Computed values

Measurements on Te (P3121) find a volume of 33.94 Å³/atom (diffraction). At the r2SCAN meta-GGA level, trigonal Te shows a V/N of 36 A^3/atom.

At the DFT (PBEsol) level, trigonal CGeHfSi (space group P3m1, trigonal) shows a calculated band gap of 0.0 eV.

According to SCAN, ZrSi2-type Ge2Ti (remark: doubtful: it includes the strain energy of another functional's geometry) has a total energy with respect to the Fddd structure of 7.15 meV atom⁻¹.

At the GW (G₀W₀@PBE) level, rhombohedral BrKO3 (space group R3m, rhombohedral) shows a calculated minimum direct band gap of 6.184 eV.

According to PBE+D3(BJ), rhombohedral MoSeTe (space group R3m, rhombohedral) (+2% biaxial strain in the (0001) plane, other dimensions held) has an average nearest-neighbour interatomic distance of 2.609 Å, a smallest first-neighbour distance of tellurium of 2.717 Å and a d_max from Te to its first coordination shell of 2.717 Å.

According to DFT (PBEsol), RbAuBr4 (space group P21/c) (remark: without LO-TO splitting) has a highest phonon wavenumber at q = 0 (without LO–TO splitting) of 248 cm⁻¹.

According to PET-MAD-S 1.6 (machine-learned potential), rhombohedral Al2Ga2InSb5 (space group R3m, rhombohedral) (+2% biaxial strain in the (0001) plane, other dimensions held) has a strain energy of 8.523 meV atom⁻¹ and a mean in-plane stress (negative in compression) of 2.161 GPa.

In experiments on Br3CsHg (trigonal noncentrosymmetric, P32), the band gap is 3.0 eV (powder, UV-vis diffuse reflectance). According to DFT-LDA, cubic Br3CsHg (space group Pm-3m, cubic) has a calculated band gap of 0.0 eV.